- Cu2HgSnTe4 (I-42m), bromine atom occupying a tellurium lattice site, 1 out of 16: DFT (r2SCAN) lattice constant a 6.212 Å, lattice constant c 12.56 Å, mean distance from the doped site to its 4 nearest neighbours 2.860 Å, change in volume per atom -0.022 %
- BaNi2V2O8 (barium nickel vanadate) (R-3): hybrid DFT (HSE06) computed widest gap near the Fermi level 4.294 eV, computed gap between filled and empty levels 4.294 eV, largest spin moment on one atom 1.731 μB; vs measured: ordered moment = 1.55 μB (for Ni, at 8 K, by neutron diffraction, on a powder)
- P4Pd4Zr3 (Immm), sulfur atom occupying a phosphorus lattice site (8-fold site), 1 out of 12: DFT-PBEsol density of states within about 0.4 eV of the Fermi level 0.399 states/eV per atom
- Ag3InSc3Se8 (R-3m), neutral indium-on-scandium antisite, 30-atom host supercell, chemical potentials taken from the elemental phases: DFT (r2SCAN) formation energy 3.19 eV
- YB2C (Pbam), P substituting for B (next to 1 B and 2 C), 1 in 16: r2SCAN+SOC (remark: doubtful: it includes the strain energy of another functional's geometry) substitution energy 1.43 eV
- As2La4PSb (Cmmm): DFT (r2SCAN) formation energy -1.75 eV/atom
- Eu2Cu3AuGe4 (C222): SevenNet-l3i5 (machine-learned potential) formation energy -0.46 eV/atom
- Co2HfSc (P4/mmm), (110) surface plane, 6.6-Å-thick slab: hybrid DFT (HSE06) spin polarisation near the Fermi level 7.93 %, largest spin moment on one atom 1.665 μB
- HgYb (Pm-3m): HISS (remark: doubtful) density of states within about 0.2 eV of the Fermi level 0.441 states/eV per atom, mean Fermi velocity 9.067 10⁵ m/s
- Mg3Se7Zn4 (R3m): optB88-vdW computed widest gap near the Fermi level 1.599 eV, computed gap between filled and empty levels 1.599 eV
- B2MoNi, (001) surface slab, thickness: approx. 13 Å, indexing: ordered cell, substitution: Pt for outermost Ni: HSE12 computed band gap 0.00 eV
- Ba2Na2O2S4U (P-1), neutral barium interstitial, supercell of 44 atoms: DFT-PBEsol net spin moment of the cell 2 μB, largest spin moment on one atom 0.439 μB
- Al5CoPd4 (P4/mmm), (110) surface plane, 8.5-Å-thick slab: hybrid DFT (HSE06) (remark: doubtful: it includes the strain energy of another functional's geometry) surface energy 1.41 J/m2
- BiKSeTe (R3m), chlorine atom occupying a selenium lattice site, 1 out of 7: hybrid DFT (HSE06) (remark: doubtful) substitution energy -0.31 eV
- C3HfTaV (P3m1), neutral hafnium monovacancy, supercell of 24 atoms: DFT (r2SCAN) density of states within about 0.4 eV of the Fermi level 0.328 states/eV per atom
- F6K3La (C2/m), (010) surface plane, 10.0-Å-thick slab: DFT-PBEsol ionization energy 7.34 eV